DFT results

| Compound | Symmetry | Case | Theory | Remark | Result | experiment |
|---|---|---|---|---|---|---|
| AlSiSe | R3̄m | using the AlSiS cell parameters | LDA | - | calculated energy band gap 0.77 eV | - |
| Ga₂AlN₂As | P3m1 | using the Ga₂AlN₂P cell parameters | SCAN | - | electronic DOS in a window of about ±0.2 eV centered on the Fermi energy 0.134 states/eV per atom | - |
| InSeS | P2₁/c | - | TASK | - | harmonic mean of the directional hole effective masses 0.965 m₀ | - |
| Sr2ScBiO6 | R-3 | - | optPBE-vdW | doubtful | harmonic mean of the directional hole effective masses 2.781 m₀ | - |
| CaAgTeCl | R3̄m | - | TM | doubtful: it includes the strain energy of another functional's geometry | E_f -1.35 eV per atom | - |
| Ta₃WMo₂ | P4/mmm | - | PBEsol | - | electronic DOS in a window of about ±0.2 eV centered on the Fermi energy 0.671 states/eV per atom; Voigt–Reuss–Hill shear modulus 83.67 GPa; Young's modulus E in the Hill approximation 226.0 GPa; elastic stiffness c11 399.7 GPa; elastic stiffness c12 180.9 GPa; elastic stiffness c13 177.9 GPa | - |
| Mg₂Zr₃Cu | P4/mmm | - | r2SCAN+SOC | doubtful: it includes the strain energy of another functional's geometry | E_f 0.03 eV per atom | - |
| CaScZn₄ | F4̄3m | - | PBEsol | without LO-TO splitting | top zone-centre optical mode 231 cm⁻¹ | - |
| Pd₄S (tetrapalladium sulfide) | P4̄2₁c | - | optB88-vdW | - | electronic DOS in a window of about ±0.4 eV centered on the Fermi energy 0.631 states/eV per atom | - |
| L21 TiRu₂Ge | - | - | PBEsol | - | electronic DOS in a window of about ±0.2 eV centered on the Fermi energy 0.046 states/eV per atom; Voigt–Reuss–Hill shear modulus 127.2 GPa; Young's modulus E in the Hill approximation 326.8 GPa; elastic stiffness c11 439.3 GPa; elastic stiffness c12 159.6 GPa; elastic stiffness c44 119.4 GPa | - |
| Ca₃Ag₂Cu | Cmmm | - | BEEF-vdW | - | electronic DOS in a window of about ±0.2 eV centered on the Fermi energy 0.798 states/eV per atom | - |
| stannite copper zinc germanium selenide | - | under uniaxial strain of -2.4% in the [100] direction | r2SCAN | - | lowest q = 0 optical phonon frequency ν_opt (minus sign if imaginary) 62.10 cm⁻¹ | - |
| cubic tin dioxide | Pa3̄ | - | r2SCAN | - | calculated energy band gap 1.59 eV | SnO2 (rutile, P42/mnm): band gap = 3.7 eV (0 K) |
| SrCuAsF | P4/nmm | shear strain of +3.38% between the [100] and [001] directions | HSE06 | - | calculated energy band gap 0.00 eV | - |
| WNb₅ | Cmmm | - | HSE06 | - | electronic DOS in a window of about ±0.2 eV centered on the Fermi energy 0.986 states/eV per atom | - |
| SnGe | C2/m | external pressure of 2 GPa | HSE06 | - | cell volume per atom 27.7 Å3/atom | - |
| Mg₂ZrS₂O₂ | Cm | - | r2SCAN | - | E_f -2.35 eV per atom | - |
| RbLiCl₂ | P4/nmm | - | PBEsol | - | E_f -1.92 eV per atom | - |
| Li₂HfI₆ | P3̄1m | - | HSE06+D3 | - | lowest q = 0 optical phonon frequency ν_opt (minus sign if imaginary) 47.01 cm⁻¹ | - |
| 2H-tungsten disulfide | - | under uniaxial strain of -4.5% in the [11̄00] direction | r2SCAN+D3(BJ) | without LO-TO splitting | top zone-centre optical mode 452 cm⁻¹ | WS2 (P63/mmc): highest zone-centre phonon = 438 cm⁻¹ (at 300 K, by infrared reflectance, on a pressed pellet) |
| ScGa₂AlN₄ | Amm2 | - | r2SCAN | - | harmonic mean of the directional hole effective masses 1.635 m₀ | - |
| AgAsF₄ | P4/mmm | - | PBEsol | - | B0 98 GPa | - |
| CeCuGe | P6₃/mmc | - | PBEsol | - | cell volume per atom 19.6 Å3/atom | volume = 21.28 Å³/atom (diffraction) |
| Sr4SeS3 | Cmmm | - | r2SCAN | - | harmonic mean of the directional hole effective masses 0.541 m₀; highest phonon frequency at q = 0 for the cell used in the calculation 237.6 cm⁻¹ | - |